Calculated properties

| crystal | space group | measured | theory | mean atomic volume [Å³ per atom] |
|---|---|---|---|---|
| gamma-Si3N4 | Fd-3m | Si3N4 (P63/m): volume = 10.42 Å³/atom (diffraction) | PET-OMat-S (machine-learned potential) | 8.4 |
| Ca3Ag3AsP2 | P-62c | - | PET-OMat-S (machine-learned potential) | 20.8 |
| B3CoNi2 | Cmcm | - | PBEsol | 7.7 |
| antimony sulfobromide (SbSBr) | Pnma | volume = 26.18 Å³/atom (diffraction) | r2SCAN+D3(BJ) | 26.8 |